Calculated properties

ScGe2SbS5, sheet, two layers, turned 180°, S over a deeper S by DFT-LDA (remark: doubtful) → vacuum work function 6.5 eV
ordered NiGe$_{0.5}$Si$_{0.5}$ (P2$_1$, monoclinic) by MACE-MPA-0 (machine-learned potential) → E$_f$ -0.3 eV atom⁻¹
C$_4$GeSiSn$_2$ (P3m1, trigonal), superlattice with 1/1 periodicity by DFT (PBEsol) → direction-averaged hole mass m$_h$ (harmonic mean) 0.391 m_0
AgAs$_2$AuEuSr (P3m1, trigonal), superlattice with 1/1 periodicity by DFT (PBEsol) → electronic DOS in a window of about ±0.4 eV centered on the Fermi energy 0.815 states/eV per atom, spin polarization near the Fermi level 70.28 %, maximum local spin moment 6.570 μ_B
AlGa$_3$N$_2$P$_2$ (Cm, monoclinic) by DFT (PBEsol) → cell volume per atom 15 Å³ per atom
CoCu$_2$Ni (P2/m, monoclinic), superlattice with 1/1 periodicity by DFT (PBE) → magnetization M 0.6 μB/atom
CdCl2, sheet, two layers, parallel, Cl over Cl by hybrid DFT (HSE06) → calculated smallest direct gap 5.228 eV
zirconium(I) chloride, sheet, 2L, θ = 180°, Cl atop Cl by PBE+D3(BJ) → binding energy per unit area between the two layers 0.248 J/m2
Li2ZnO2 (P-3m1) by DFT (PBEsol) → E$_f$ -1.7 eV atom⁻¹
CoNiSSe (P$\bar{6}$m2, hexagonal), superlattice with 2/2 periodicity by MACE-MPA-0 (machine-learned potential) → cell volume per atom 14 Å³ per atom
CaF$_4$I$_4$PbSn$_2$ (P4mm, tetragonal), superlattice with 2/2 periodicity by rev-vdW-DF2 → electron band mass 0.45 m_0
MoTe2, sheet, two layers, parallel, Te over Te by HSE06@PBE (remark: doubtful: the step to a band edge, which was taken from another method's bands, may not hold here) → ionization potential (IP) 4.9 eV
zirconium disulphide, sheet, parallel bilayer, S-on-S stacking by PBE+D3(BJ) → lattice constant a 3.638 angstrom, average distance from each atom to its closest neighbor 2.557 angstrom, thickness excluding van der Waals radii 9.190 angstrom, centre-to-centre interlayer spacing 6.271 angstrom
rutile titanium(IV) oxide by DFT (PBEsol) → cell volume per atom 10 Å³ per atom; vs measured: volume = 10.41 Å³/atom (diffraction)
CaCl$_4$Pb (R$\bar{3}$m, rhombohedral), superlattice with 1/1 periodicity by DFT (PBEsol) → E$_f$ -1.8 eV atom⁻¹
C$_4$HfNbTa$_2$V$_2$ (Pc, monoclinic), superlattice with 2/2 periodicity by DFT (PBE) → electronic DOS in a window of about ±0.4 eV centered on the Fermi energy 0.337 states/eV per atom